First-principles data

According to r2SCAN+rVV10, CsCuHfTe3 (space group Cmcm) has a bulk elastic modulus of 31 GPa.

At the r²SCAN level, hcp Mg (space group P63/mmc) shows a bulk elastic modulus of 40 GPa. Experimentally, it has a bulk modulus of 35 GPa (hcp, 298 K).

At the r²SCAN level, CrGa2 (space group P4/mmm, No. 123) shows a bulk elastic modulus of 73 GPa.

At the r2SCAN+rVV10 level, CuHgTe2 (space group I-42d, No. 122) shows a bulk elastic modulus of 53 GPa.

According to r²SCAN, Mg7NiIn8F40 (space group P-1, No. 2) has a bulk elastic modulus of 94 GPa.

At the r2SCAN+rVV10 level, yttrium(III) fluoride (space group P-3c1, No. 165) shows a bulk elastic modulus of 142 GPa.

According to r²SCAN, HfSb (space group Cmcm) has a bulk elastic modulus of 105 GPa.

According to r²SCAN, Y4ScN4 (space group I4/m) has a bulk elastic modulus of 136 GPa.

According to r2SCAN+U, trititanium pentaoxide (space group C2/m, No. 12) has a bulk elastic modulus of 138 GPa.

At the r²SCAN level, Ti4ZnGa3 (space group Fmmm) shows a bulk elastic modulus of 127 GPa.

At the r2SCAN+rVV10 level, ZnAlAsS (space group R3m, No. 160) shows a bulk elastic modulus of 77 GPa.

According to r²SCAN, Fe3Zn (space group Cmmm, No. 65) has a bulk elastic modulus of 154 GPa.

According to r²SCAN, Th2S3-type dititanium trioxide (space group Pnma, No. 62) has a bulk elastic modulus of 258 GPa. In the lab, Ti2O3 (Pnma) shows a bulk modulus of 258.3 GPa (powder, synchrotron X-ray diffraction under pressure).

At the r²SCAN level, Ti4Co4Ge7 (space group I4/mmm, No. 139) shows a bulk elastic modulus of 172 GPa.

At the r²SCAN level, Bi6UO12 (space group R-3, No. 148) shows a bulk elastic modulus of 55 GPa.

At the r2SCAN+rVV10 level, TiSnS3 (space group Pnma, No. 62) shows a bulk elastic modulus of 36 GPa.

According to r²SCAN, Ba4Ir3O10 (space group Cmce, No. 64) has a bulk elastic modulus of 108 GPa.

According to r²SCAN, Hf2C (space group P-3m1, No. 164) has a bulk elastic modulus of 147 GPa.

According to r²SCAN, Nb5Si4 (space group Pnma, No. 62) has a bulk elastic modulus of 197 GPa.

At the r²SCAN level, PrTa3O9 (space group P21/m) shows a bulk elastic modulus of 145 GPa.

At the r²SCAN level, Li2ZnGe3 (space group P3m1, No. 156) shows a bulk elastic modulus of 59 GPa.

At the r²SCAN level, Ti6ZnSb (space group Pm-3, No. 200) shows a bulk elastic modulus of 112 GPa.

At the r²SCAN level, ZrCuGa2 (space group P4/mmm, No. 123) shows a bulk elastic modulus of 121 GPa.

According to r²SCAN, TlTaS3 (space group Pnma) has a bulk elastic modulus of 34 GPa.

At the r²SCAN level, HfSi29N40 (space group Pm) shows a bulk elastic modulus of 247 GPa.

According to r2SCAN+U, Lu24Cu7MnO48 (space group P-1, No. 2) has a bulk elastic modulus of 166 GPa.

At the r²SCAN level, NdGaTe2 (space group P21/m, No. 11) shows a bulk elastic modulus of 50 GPa.

According to r²SCAN, K2Na2NbW3O12 (space group Pmm2, No. 25) has a bulk elastic modulus of 218 GPa.

According to r2SCAN+U, NaNd3MnTi3O12 (space group P1, No. 1) has a bulk elastic modulus of 155 GPa.

According to r²SCAN, Ca2Au9Zn3 (space group C2/c, No. 15) has a bulk elastic modulus of 99 GPa.

According to r2SCAN+U, Zn3Ni2Mn4O12 (space group C2/c, No. 15) has a bulk elastic modulus of 183 GPa.

According to r²SCAN, Ca2Pd3Al (space group R-3m, No. 166) has a bulk elastic modulus of 93 GPa.